First-principles data

AM05 gives NbSi4Zr (No. 13) a computed energy band gap of 0.00 eV. When Si0.5Ge0.5 (alloy, amorphous) is measured, the optical gap is 1.43 eV (film, hydrogenated a-Si,Ge:H, about 50 at.% Ge, magnetron sputtered, Tauc plot). DFT-PBEsol predicts that 2H-Si0.5Ge0.5 (+2.4% [11-20] uniaxial strain, lateral dimensions fixed) (remark: doubtful: the gap is so narrow that the bands may be crossed or inverted) has a computed energy band gap of 0.08 eV. DFT-PBEsol gives Cd2O4SnZn (No. 38) (under an applied pressure of 2 GPa) (remark: doubtful: the gap is so narrow that the bands may be crossed or inverted) a computed energy band gap of 0.13 eV. DFT-PBE predicts that C8HfSi7 (No. 156) has a computed energy band gap of 0.89 eV. DFT-PBEsol gives NiCuIn (P3m1) (at 5 GPa) a computed energy band gap of 0.00 eV. In experiments on unstrained S3Sb2 (orthorhombic stibnite, Pnma), the band gap is 1.7 eV (single crystal, optical absorption). PBE+rVV10L predicts that S3Sb2 (No. 12) (-3% isotropic strain within the (001) plane) has a computed energy band gap of 0.77 eV. HSE06@PBE gives ordered Sr0.25Ca0.75F2 (No. 221) a computed energy band gap of 9.32 eV. DFT-PBE gives TiSSe (Imm2) a computed energy band gap of 0.00 eV. Measurements on AlGa2N3 (alloy, P63mc) find a band gap of 4.09 eV (film, photoluminescence peak). HSE06@PBE gives AlGa2N3 (No. 186) (-3% isotropic strain within the (10-10) plane) a computed energy band gap of 4.06 eV. DFT-PBE predicts that a sheet of PdTiMoSe6 has a computed energy band gap of 0.00 eV. HSE06@PBE predicts that N8Si3Zr3 (No. 146) (with the lattice vectors of Ge3Si3N8) has a computed energy band gap of 2.97 eV. GW (G₀W₀@PBE) predicts that Ga2LaO6Y (No. 123) has a computed energy band gap of 4.34 eV. HSE06@PBE predicts that ordered Hf0.25Zr0.75S2 (No. 1) has a computed energy band gap of 1.74 eV. PBE0@PBE predicts that ordered GeS0.25Se0.5Te0.25 (No. 6) (uniaxial strain ∥ [100]: +0.75%) has a computed energy band gap of 1.78 eV. GW (G₀W₀@PBEsol) predicts that Al2PAs (P3m1) (at 1.5 GPa) has a computed energy band gap of 2.25 eV. WC predicts that MgPbS2 (No. 123) has a computed energy band gap of 0.00 eV. Measurements on Ga1.5Al0.5O3 (alloy, monoclinic beta, C2/m) find a band gap of 5.15 eV (film, XPS energy loss onset). PBE0@PBE predicts that ordered Ga1.5Al0.5O3 (No. 146) (-1% isotropic strain within the (0001) plane) has a computed energy band gap of 5.58 eV. HSE06@PBE predicts that Al2LuO6Y (No. 14) has a computed energy band gap of 4.66 eV. DFT-r2SCAN gives ordered MgSn0.5Si0.5O3 (No. 146) (uniaxial strain ∥ [0001]: +1.2%) a computed energy band gap of 4.40 eV. DFT-PBEsol gives AlMg2Pd (No. 216) a computed energy band gap of 0.00 eV. PBE+D3 predicts that AuSSbSe (No. 160) (under an applied pressure of 1 GPa) has a computed energy band gap of 0.49 eV. WC gives MnSe3Sn (No. 146) (+2% [0001] uniaxial strain, lateral dimensions fixed) a computed energy band gap of 0.00 eV. Measurements on Cd0.25Zn0.75S (alloy, P63mc) find a band gap of 3.2 eV (film, optical absorption). GW (G₀W₀@PBEsol) gives ordered Cd0.25Zn0.75S (No. 215) a computed energy band gap of 2.70 eV. DFT-HSE06 gives ordered PbZr0.5Ti0.5O3 (No. 99) a computed energy band gap of 2.98 eV. HSE06@PBE predicts that BGaNP (No. 156) has a computed energy band gap of 1.37 eV. GLLB-SC predicts that Ga6P4SbAs (Pm) (-2.4% biaxial strain in the (001) plane) has a computed energy band gap of 0.76 eV. HSE06@PBE predicts that ordered Ga0.5Al0.5N (No. 6) has a computed energy band gap of 4.30 eV. As measured, unstrained Sb2SeTe2 (R-3m) has a band gap of 0.34 eV (296 K, optical transmission). B3LYP predicts that tetradymite-type Sb2SeTe2 (+2.25% [11-20] uniaxial strain, lateral dimensions fixed) (remark: doubtful: the step to a band edge, which was taken from another method's bands, may not hold here) has a computed energy band gap of 0.00 eV. GW (G₀W₀@PBE) gives AlGa2P3 (No. 156) a computed energy band gap of 2.13 eV. In the lab, NbO4Y (C2/c) shows a band gap of 4.1 eV. MS2 gives NbO4Y (No. 115) a computed energy band gap of 2.04 eV. HSE06@PBE predicts that ordered LiTa0.5Nb0.5O3 (No. 146) (-2.25% [0001] uniaxial strain, lateral dimensions fixed) has a computed energy band gap of 5.55 eV. DFT-PBEsol gives rock salt SbSc a computed energy band gap of 0.00 eV.